Simulation summary

formula  space group  case  method  remark  result  expt.
Ti₈Ge  No. 139  -  r²SCAN  -  enthalpy of formation -0.17 eV per atom  -
C₁₆H₆N₄O₄  No. 4  at 3 GPa  r2SCAN+D3(BJ)  -  volume per atom 9.3 Å³/atom  C16H6N4O4 (P21) at ambient pressure: volume = 10.83 Å³/atom (100 K, diffraction)
PdZrSi₃  No. 10  -  GGA-PBEsol  without LO-TO splitting  highest optical phonon frequency at Γ 478 cm⁻¹  -
GaCuOSe  No. 156  -  r²SCAN  -  volume per atom 17.0 Å³/atom  -
BiCdTl₃  No. 11  -  BEEF-vdW  -  volume per atom 32.3 Å³/atom  -
Co₃FeB₄  No. 6  -  PET-OMat-S (machine-learned potential)  -  enthalpy of formation -0.37 eV per atom  -
CoRu₃V₄  No. 123  -  optPBE-vdW  doubtful: it includes the strain energy of another functional's geometry  enthalpy of formation -0.19 eV per atom  -
AlGa₄N₂As₃  No. 160  at 5 GPa  LDA  -  near-Fermi-level density of states (DOS, window half-width ≈ 0.2 eV) 0.065 states/eV per atom  -
FeY₂C  No. 71  spins alternating (001) planes  AM05  -  volume per atom 20.2 Å³/atom  -
Cu₂Ni₇  No. 162  -  HSE06  doubtful: the cell isn't fully relaxed  volume per atom 11.7 Å³/atom  -
chalcopyrite GaCuTe₂  -  +0.5% uniaxial strain along [110]  r²SCAN  -  electron effective mass 0.07 m₀  -
Na3Ag3As2  R-3m  -  GGA-PBEsol  -  c33 60.54 GPa; c44 11.27 GPa; median optical excitation energy 2.030 eV; Hill-averaged Poisson ratio 0.329; longitudinal wave velocity of the polycrystalline aggregate 3.267 km s⁻¹; polycrystalline shear wave velocity 1.648 km s⁻¹  -
BiScNa₂Se₂S₂  No. 10  +1.5% biaxial strain in the (001) plane  vdW-DF-cx  -  theoretical band gap E_g 1.66 eV  -
FePt2Ga  I4/mmm  +1% uniaxial strain along [001]  GGA-PBEsol  -  net spin moment 0.83 μ_B/atom  -
Sn3Cd2S5  R3m  -  r2SCAN+rVV10  -  ρ 4.851 g/cm3; average nearest-neighbour interatomic distance 2.619 Å; a 4.076 Å; lattice parameter c 52.90 Å; average distance from the Sn site to its 3 nearest neighbors 2.729 Å  -
ordered NiGe₁.₅Si₀.₅  No. 39  at 1.5 GPa  LDA  -  near-Fermi-level density of states (DOS, window half-width ≈ 0.4 eV) 0.348 states/eV per atom  -
FeRbF₆  No. 148  on the lattice of KFeF6  GGA-PBEsol  doubtful  hole conductivity effective mass (directional harmonic mean) 5.656 m₀  -
AuSrP  No. 119  -  GGA-PBEsol  -  enthalpy of formation -0.87 eV per atom  -
MgPbSe2  I-42d  -  r²SCAN  -  volume per atom 32.3 Å³/atom  -
Pd₃Ir  No. 221  on the lattice of IrRh3  PBEsol+DMFT  -  maximum PM-phase persistent d-shell moment 0.045 μB; maximum short-time (τ = 0) d-shell moment 0.765 μB; effective mass enhancement 1.052  -
WLa₂  No. 139  -  PET-MAD-S 1.6 (machine-learned potential)  -  minimum optical phonon frequency ω_min at the Γ point (imaginary modes negative) 46.02 cm⁻¹  -
Ni₂Pd₉Se  No. 123  -  HSE06  -  largest single-site spin moment (m_max) 1.443 μB  -
ordered In₀.₅Ga₀.₅P  No. 156  +1.5% biaxial strain in the (0001) plane, other dimensions held  GLLB-SC  -  theoretical band gap E_g 1.16 eV  In0.5Ga0.5P (phase not stated): band gap = 1.83 eV (p-type layer in tandem cell)
GaSiO₃  No. 162  -  GGA-PBEsol  -  electron effective mass 0.39 m₀  -
CdLiSeH  No. 166  on the lattice of LiZnSeH  TASK  -  electron effective mass 0.45 m₀  -
C40 NbSi₂  No. 180  -  r2SCAN+rVV10  -  enthalpy of formation -0.56 eV per atom  formation enthalpy = -32.1 kcal/mol (298 K)
Ag₂Se  No. 63  on the lattice of Ag2S  r²SCAN  -  electron effective mass 0.20 m₀  unstrained Ag2Se (P212121): electron mass = 0.1 m_e (in equilibrium with selenium)
MoHfTi₂C₄  No. 12  -0.75% biaxial strain in the (001) plane  PBEsol+DMFT  -  theoretical band gap E_g 0.00 eV  -
C₂₆H₂₆Br₂N₂O₃  No. 2  -  LDA  doubtful: it includes the strain energy of another functional's geometry  enthalpy of formation -0.12 eV per atom  -
IrCo₇  No. 123  -  r²SCAN  doubtful: it relaxed to a cell whose proportions differ from the given one's by over 8%  near-Fermi-level density of states (DOS, window half-width ≈ 0.2 eV) 0.905 states/eV per atom; spin polarization P close to the Fermi level -71.08 %; largest single-site spin moment (m_max) 2.029 μB  -
AlCo₅  No. 189  -2% biaxial strain in the (0001) plane  MS-PBEl  -  net spin moment 1.29 μ_B/atom  -
Ni₂IrV₂Si₄  No. 156  -1% uniaxial strain along [0001]  vdW-DF-C09  -  net spin moment 0.16 μ_B/atom  -